DFT (LDA) gives hexagonal-diamond Ge (P63/mmc) (+3.6% biaxial strain in the (0001) plane, other dimensions held) an energy relative to the unstrained cell of 30.21 meV/atom and a mean in-plane stress, positive in tension of 5.653 GPa. PBE+D3(BJ) predicts that Sn4ZrS10 (P-3m1, No. 164) ((0001)-plane biaxial strain: -0.8%) has a lattice constant a of 3.631 Å, a lattice constant c of 29.08 Å, a density of 4.434 g/cm³, a mean distance to the nearest neighbour of 2.569 Å, a shortest distance from Zr to its first shell of neighbours of 2.557 Å and a longest distance from Zr to its first shell of neighbours of 2.557 Å. Experimentally, BaZrO3 (Pm-3m) has a volume of 14.73 Å³/atom (diffraction). PET-OMat-S (machine-learned potential) predicts that cubic perovskite barium zirconium oxide has a volume of 15.2 Å³/atom. PBE+D3(BJ) gives ZrHf3S5Se3 (Cm, No. 8) ((100)-plane biaxial strain: -1%) (remark: doubtful: the gap is so narrow that the bands may be inverted) a hole mass (harmonic mean over directions) of 0.249 m_e.